## ScTi3N4 (Pm-3m)
DFT (PBE) results
atomic volume: 10.0 Å³/atom

## tetragonal ordered CdTe₀.₅S₀.₅ (P-4m2)
PET-OMat-S (machine-learned potential) results
atomic volume: 31.0 Å³/atom

## cubic ordered InSb₀.₂₅P₀.₇₅ (P-43m)
PBE+D3 results
atomic volume: 28.6 Å³/atom

## rhombohedral InGaSSe (R3m)
PBE+D3 results
atomic volume: 26.0 Å³/atom

## C40 WSi₂
DFT (PBEsol) results
atomic volume: 13.3 Å³/atom
experimental value: WSi2 (I4/mmm): volume 13.48 Å³/atom (diffraction)

## monoclinic Ga₂O₃
PET-OMAD-S (machine-learned potential) results
atomic volume: 10.6 Å³/atom
experimental value: volume 10.44 Å³/atom (273 K, diffraction)

## monoclinic intermetallic AuCu₅ (P2/m)
DFT (PBE) results
atomic volume: 13.1 Å³/atom

## cubic intermetallic Ag₃Pt (Pm-3m)
DFT (PBEsol) results
atomic volume: 16.1 Å³/atom

## α-LiGaO₂ (R-3m)
DFT (PBEsol) results
atomic volume: 8.9 Å³/atom
experimental value: LiGaO2 (Pna21): volume 10.75 Å³/atom (diffraction)

## orthorhombic ordered In₀.₅Al₀.₅Sb (Pmn2₁)
DFT (PBEsol) results
atomic volume: 31.8 Å³/atom

## Na2TaNbO6 (P4/m)
DFT (PBEsol) results
atomic volume: 11.9 Å³/atom

## Co4HfZrSi2Ge2 (Amm2)
DFT (PBE) results
atomic volume: 14.2 Å³/atom

## hcp Cd
DFT (PBE) results
atomic volume: 22.7 Å³/atom
experimental value: volume 21.59 Å³/atom (diffraction)

## orthorhombic intermetallic W₂Mo (Cmmm)
DFT (PBE) results
atomic volume: 16.0 Å³/atom

## zinc-blende CdS (F-43m)
WC results
atomic volume: 24.9 Å³/atom
experimental value: volume 24.81 Å³/atom (diffraction)

## trigonal hafnium zirconium tantalum sulfide HfZr₄Ta₃S₁₆ (P3m1)
PBE+D3(BJ) results
atomic volume: 20.4 Å³/atom

## tetragonal intermetallic PtAu (P4/mmm)
DFT (PBE) results
atomic volume: 16.8 Å³/atom

## orthorhombic ordered W₀.₅Mo₀.₅ (Amm2)
r2SCAN meta-GGA results
atomic volume: 15.8 Å³/atom

## B27 TiSi
DFT (PBEsol) results
atomic volume: 14.5 Å³/atom

## tetragonal Ba₄BiAsSb₂O₁₂ (I4/mmm)
DFT (PBEsol) results
atomic volume: 14.7 Å³/atom

## cubic ordered Zn₀.₇₅Cd₀.₂₅O (Pm-3m)
SevenNet-l3i5 (machine-learned potential) results
atomic volume: 11.2 Å³/atom

## monoclinic ordered Sn₀.₅Si₀.₅O₂ (P2₁)
DFT (PBE) results
atomic volume: 16.6 Å³/atom

## WGeSi (Cmmm)
MACE-MPA-0 (machine-learned potential) results
atomic volume: 14.4 Å³/atom

## tetragonal ordered Mg₀.₅Zn₀.₅O (P4/mmm)
DFT (PBE) results
atomic volume: 9.9 Å³/atom